First-principles data

formula & symmetry & case & functional & remark & result & lab value \\
\hline
N$_{2}$SrZr & No. 129 & - & r2SCAN & - & electron DOS mass 1.09 m0; smallest principal value of the conduction-band effective mass tensor 0.25 m0; vertical energy gap from the conduction band edge to the next band up 0.93 eV; DOS effective mass m$_{d}$* for holes 1.83 m0; hole effective mass in the lightest direction 0.48 m0; largest principal effective mass of holes 4.82 m0 & - \\
ClH$_{2}$InSi & No. 11 & - & HSE06 & - & computed direct gap E$_{g}$^dir 2.54 eV & - \\
BeBr$_{3}$Cs & No. 160 & - & r2SCAN & - & density 3.58 g/cm³; energy above the convex hull of competing phases 26 meV atom⁻¹; atomization energy per atom 3.24 eV/atom & - \\
2H-LiSe$_{2}$Ta & No. 194 & - & r2SCAN & - & density 7.97 g/cm³; energy above the convex hull of competing phases -7 meV atom⁻¹; atomization energy per atom 4.80 eV/atom & - \\
Al$_{2}$AsGaSe$_{3}$ & No. 8 & - & r2SCAN+rVV10 & - & magnetization M 0.00 μB/atom & - \\
AlMoNb$_{2}$Zr$_{2}$ & No. 63 & - & r2SCAN & - & magnetization M 0.00 μB/atom & - \\
Li2ZrF6 & P-31m & temperature: 300 & self-consistent phonons (a learned potential corrected by r2SCAN, on DFT's structure as the potential relaxed it when warm) & - & static frequency of the softest supercell mode at 300 K from SCPH with an r2SCAN-corrected MLIP 77 cm⁻¹; lowest static phonon frequency among unit-cell-doubling modes at 300 K from SCPH using an r²SCAN-corrected interatomic potential 79 cm⁻¹; static frequency of the lowest-lying zone-centre optic mode at 300 K by SCPH with an interatomic potential corrected to the r2SCAN level 162 cm⁻¹; static ω of the lowest optical phonon at Γ (if polar, T = 300 K, SCPH, r²SCAN-corrected ML potential) 162 cm⁻¹; vibrational anharmonicity σ at 300 K calculated by SCPH with an r2SCAN-corrected machine-learning force field 0.27; SCPH volume V at T = 300 K with an interatomic potential corrected to the r2SCAN level 11.24 Å^3/atom & volume = 11.09 Å³/atom (diffraction) \\
As$_{2}$Mg$_{4}$Te & No. 166 & - & r2SCAN+rVV10 & - & average volume per atom 22.4 Å^3/atom & - \\
HfRuBe2 & Cmcm & - & r2SCAN & - & average volume per atom 12.8 Å^3/atom & - \\
hexagonal ErGaO$_{3}$ & - & - & r2SCAN & - & average volume per atom 12.0 Å^3/atom & - \\
CsNaP$_{2}$Pd & No. 12 & - & HSE06 & - & computed electronic band gap 1.74 eV & - \\
Al6B19O30N5 & Cm & - & r2SCAN & - & magnetization M 0.00 μB/atom & - \\
hexaiododisilane & No. 148 & - & HSE06+D3 & - & magnetization M 0.00 μB/atom & - \\
Cl$_{4}$RaZn & No. 88 & - & r2SCAN+rVV10 & - & density 4.15 g/cm³; energy above the convex hull of competing phases -1 meV atom⁻¹; atomization energy per atom 3.63 eV/atom & - \\
CaINZn & No. 63 & temperature: 300 & Boltzmann equation in PET-MAD, on a structure that the potential relaxed and DFT didn't & - & fractional contribution of the wave-like channel to κ$_{ph}$ at T = 300 K from the BTE using a machine-learning potential (MLP) 2 %; Γ$_{4ph}$/Γ$_{total}$ of heat-carrying modes (300 K, BTE, ML potential) 14 %; Λ at κ$_{cum}$/κ$_{L}$ = 0.5 (MLP-based phonon BTE, 300 K) 29.6 nm & - \\
Cs$_{2}$H$_{3}$Li & No. 123 & - & r2SCAN & - & formation energy -0.23 eV/atom & - \\
tetragonal SiS2 & I-42d & - & HSE06 & - & formation energy -0.71 eV/atom & SiS2 (Ibam): formation enthalpy = -250.6 kJ/mol (298 K) \\
thallium perrhenate & No. 36 & - & r2SCAN & - & average volume per atom 18.6 Å^3/atom & TlReO4 (P21/c): volume = 18.22 Å³/atom (diffraction) \\
AlAu$_{2}$Zn & No. 225 & - & r2SCAN & - & formation energy -0.26 eV/atom & - \\
HgNb$_{3}$ & No. 223 & - & r2SCAN & the magnetic order is undecided & magnetization M 0.21 μB/atom & - \\
Br$_{2}$CrPb$_{2}$S$_{2}$ & No. 139 & - & r2SCAN+rVV10 & - & formation energy -0.83 eV/atom & - \\
BaMg2Cd2 & P4/nmm & - & r2SCAN & - & energy width of the hyperbolic regime 0.00 eV; chroma √(a*² + b*²) 6; L* 79; CIE a* 6; b* value 0.00; minimum plasma energy over polarizations 3.67 eV & - \\
Th3P4-type La$_{3}$Te$_{4}$ & - & - & r2SCAN & - & density 6.71 g/cm³; energy above the convex hull of competing phases 16 meV atom⁻¹; atomization energy per atom 4.84 eV/atom; total DOS at the Fermi energy 0.93 per eV per atom & - \\
Al$_{2}$Mg$_{2}$Rh$_{3}$ & No. 123 & - & r2SCAN & - & formation energy -0.87 eV/atom & - \\